Simulation summary

Zr₃S₅Te (space group P3m1) | HSE06+D3(BJ) | atomic volume: 22 Å^3/atom
Au₃BiS₄ (space group I-42m) | DFT (r2SCAN) (remark: doubtful: two programs disagree under PBEsol) | atomic volume: 24 Å^3/atom
Ge₆S₂Te₃Se (space group Cm) | hybrid DFT (HSE06) (remark: doubtful: it relaxed to a cell whose proportions differ from the given one's by over 8%) | atomic volume: 25 Å^3/atom
ordered Cd₀.₅Hg₀.₅Se (space group I-42d) | PET-OMAD-S (machine-learned potential) | atomic volume: 28 Å^3/atom
Fr3CsPt2H4 (space group Amm2), +1.5% biaxial strain in the (100) plane | hybrid DFT (HSE06) | atomic volume: 29 Å^3/atom
W₂GaP (space group P4mm) | DFT (PBEsol) | atomic volume: 14 Å^3/atom
TaVMoIr (space group F-43m) | hybrid DFT (HSE06) | atomic volume: 15 Å^3/atom
Cs₂Mg₂Si₂O₇ (space group P-31m) | TM | atomic volume: 13 Å^3/atom
Cs2PoI6 (space group I4/m), +4.5% biaxial strain in the (001) plane | BLYP+D3 | atomic volume: 52 Å^3/atom; vs measured: unstrained Cs2PoI6 (Fm-3m): volume = 45.52 Å³/atom (diffraction)
Cu₂Al₂Te₂SeS (space group P1) | HISS | atomic volume: 24 Å^3/atom
Cu₂TlAlSeS₃ (space group P1) | DFT (PBEsol) | atomic volume: 21 Å^3/atom
YScGaN₃ (space group P3m1) | PET-OMat-S (machine-learned potential) | atomic volume: 12 Å^3/atom
CdGaSbS (space group R3m) | MACE-MPA-0 (machine-learned potential) | atomic volume: 28 Å^3/atom
Na2CN2 (space group C2/m) | DFT (PBEsol) | atomic volume: 13 Å^3/atom
InGa4Sb5 (space group R3m), at 6 GPa | vdW-DF2 | atomic volume: 30 Å^3/atom
In4AlP5 (space group I-4m2) | GAM | atomic volume: 25 Å^3/atom
GaAl₂BAs₄ (space group R3m) | PET-OMat-S (machine-learned potential) | atomic volume: 21 Å^3/atom
Mg4VPAs6 (space group Cm) | hybrid DFT (HSE06) | atomic volume: 25 Å^3/atom
Co₂AlSi₂ (space group P-3m1), +1% biaxial strain parallel to (0001) | DFT (LDA) | atomic volume: 12 Å^3/atom
B2 TiCu | TPSS | atomic volume: 14 Å^3/atom; vs measured: TiCu (P4/mmm): volume = 14.08 Å³/atom (diffraction)
Al₃NAs₂ (space group I-4m2), +0.75% [110] uniaxial strain | DFT (r2SCAN) | atomic volume: 18 Å^3/atom
Ti₄CuZn (space group P4/mmm) | vdW-DF3-opt2 | atomic volume: 15 Å^3/atom
HgHfN₂ (space group R-3m) | PBE0-1/3 | atomic volume: 15 Å^3/atom
CdZnSeTe (space group R3m) | DFT (LDA) | atomic volume: 28 Å^3/atom
MgSnO₃ (space group P2₁/m) | MACE-MPA-0+D3(BJ) (machine-learned potential) | atomic volume: 14 Å^3/atom
HgO2 (space group Pa-3), at 15 GPa | DFT (PBEsol) | atomic volume: 12 Å^3/atom; vs measured: HgO2 (Pbca) at ambient pressure: volume = 14.62 Å³/atom (diffraction)
stannite Cu2HgGeS4 (space group I-42m) | DFT (r2SCAN) | atomic volume: 20 Å^3/atom; vs measured: volume = 19.84 Å³/atom (diffraction)
tiemannite (HgSe), -2% biaxial strain parallel to (111) | PET-OMat-S (machine-learned potential) | atomic volume: 30 Å^3/atom; vs measured: unstrained HgSe (F-43m): volume = 28.07 Å³/atom (diffraction)
ZrW3Ge2 (space group I4mm) | DFT (r2SCAN) | atomic volume: 17 Å^3/atom
ZrTaV₁₀ (space group C2/m) | r²SCAN+SOC | atomic volume: 14 Å^3/atom
Bi4PdRh (space group P2/m) | r²SCAN+D3(BJ)-ATM | atomic volume: 24 Å^3/atom
KCd₂InSe₄ (space group I-42m) | DFT (PBEsol) (remark: doubtful: it relaxed to a cell whose proportions differ from the given one's by over 8%) | atomic volume: 31 Å^3/atom